First-principles data

crystal & symmetry & case & lab value & method & remark & result \\
\hline
CaRhN & P42/mmc, tetragonal & - & - & TPSS & - & density of states within about 0.2 eV of the Fermi level 0.476 states/eV per atom \\
Nd2Ni4AlSi3 & P-4m2, tetragonal & - & - & r2SCAN & - & formation energy -0.77 eV/atom \\
Co2TaAl & P4/mmm, tetragonal & fixed Ti2TaAl cell & unstrained Co2TaAl (Fm-3m): ordered moment 0.75 μB (for Co) & mBEEF & - & density of states within about 0.2 eV of the Fermi level 0.461 states/eV per atom; mean Fermi velocity 3.596 10⁵ m/s; spin polarisation near the Fermi level 27.70 %; largest spin moment on one atom 1.463 μB \\
CdZn4Se4Te & R3m, rhombohedral & (0001) in-plane biaxial strain of +2% & - & r2SCAN & - & energy relative to the unstrained cell 6.306 meV/atom; mean in-plane stress, positive in tension 2.061 GPa \\
Ni3In2Te2 & C2/m & +0.5% biaxial strain in the (100) plane & - & r2SCAN & - & density of states within about 0.2 eV of the Fermi level 0.459 states/eV per atom; energy relative to the unstrained cell 0.317 meV/atom; mean in-plane stress, positive in tension 0.579 GPa \\
WIr2Co & Ama2 & - & - & MACE-MPA-0 (machine-learned potential) & without LO-TO splitting & highest zone-center phonon 211 cm-1 \\
Cs2CdPbO4 & P-1 & - & - & PBEsol+D3(BJ) & doubtful: it includes the strain energy of another functional's geometry & formation energy -1.34 eV/atom \\
TiRh4Al5 & P4/mmm, tetragonal & (001) in-plane biaxial strain of -0.75% & - & r2SCAN & - & volume 13.7 Å³/atom \\
SrCu6F8 & R-3 & +2.25% biaxial strain in the (0001) plane & - & GW (G0W0 from PBEsol) & - & calculated smallest direct gap 1.467 eV \\
TiO2 & P41212, tetragonal & - & TiO2 (P42/mnm): volume 10.40 Å³/atom (diffraction) & PBEsol & - & volume 24.2 Å³/atom \\
Rh2CuAl4 & I4/mmm & - & - & PBEsol & - & lowest optical phonon at the zone centre (negative if imaginary) 101.9 cm⁻¹ \\
Ba2GeO4 & Ama2, orthorhombic & - & - & rigid-ion Morse (force field) & without LO-TO splitting & highest zone-center phonon 873 cm-1 \\
Cs2PbGe2Te4 & C2/m & - & - & SevenNet-0 (machine-learned potential) & doubtful: it relaxed to a cell whose proportions differ from the given one's by over 8% & volume 39.3 Å³/atom \\
Y3Ir & Cmcm, orthorhombic & - & - & r2SCAN & doubtful: the average over energy may be far from the value at the Fermi level itself, and can even change the other way & density of states within about 0.2 eV of the Fermi level 1.035 states/eV per atom \\
C4H11NO2Te & Pmn21 & - & - & rev-vdW-DF2 & - & hole mass (harmonic mean over directions) 1.525 m_e \\
Li4Zn3 & I4/mmm, tetragonal & fixed Ag4Zn3 cell & - & r2SCAN & - & mean distance to the nearest neighbour 2.669 Å; mean distance from the Li site to its 13 nearest neighbours 2.919 Å \\